In the lab, CuCl2 (C2/m) shows a = 6.897, b = 3.296, c = 6.816 Å (monoclinic layered, 293 K, x-ray powder diffraction, on the paper's own axes). Within HSEsol, tolbachite (CuCl$_{2}$) is found to have an a of 6.883 Å, a b lattice parameter of 3.273 Å, a c lattice constant of 6.966 Å and a lattice angle β of 117.90 deg.

LiH [Fm-3m] (on the r2SCAN structure) was studied in GLLB-SC, where its theoretical band gap equals 6.4 eV.

cubic LaTi$_{2}$Al$_{20}$ [Fd$\bar{3}$m] was studied in B3LYP, where its net spin moment equals 0.0 μ_B/atom.

In the lab, TiN (Fm-3m) shows a C44 of 163 GPa (cubic). osbornite (TiN) was studied in revPBE+D3, where its C$_{33}$ equals 683 GPa, its C$_{44}$ equals 171 GPa and its C$_{66}$ equals 171 GPa.